Within PBE+D3(BJ), cadmium sulphide (CdS) (P-6m2) is found to have a cell volume per atom of 20.4 Å^3/atom. When CdS (F-43m) is measured, the volume is 24.81 Å³/atom (diffraction).
Within DFT (r2SCAN), Ag5 Cu1 Sn2 (Immm) is found to have a density of states N(E) averaged over approximately E_F ± 0.2 eV of 0.308 states/eV per atom.
Ba2 Nb1 O6 Zr1 (P4/mmm) (uniaxial [001] strain of -4.5%, laterally clamped) was studied in PET-MAD-S 1.6 (machine-learned potential), where its strain energy per atom equals 34.06 meV atom⁻¹ and its uniaxial stress (tension positive) equals -18.49 GPa.
BaSnN3 (Pm-3m) (at 1.5 GPa) was studied in DFT (PBE), where its lowest q = 0 optical phonon frequency ν_opt (minus sign if imaginary) equals 117.8 cm-1.
A sheet of WMoO4 was studied in DFT (LDA), where its electron affinity (EA) equals 5.69 eV.
Within DFT (PBEsol), Ba1 O4 Pb1 Ti1 (I4mm) (remark: without LO-TO splitting) is found to have an ω_max(Γ) of 521 cm-1.
ordered Sn0.75Ge0.25Se2 (P-3m1) was studied in TASK, where its calculated lowest direct band-gap energy E_dir equals 1.073 eV.
Within optB88-vdW, Mo1 S2 Se2 Ta1 (P3m1) is found to have a cell volume per atom of 20.7 Å^3/atom.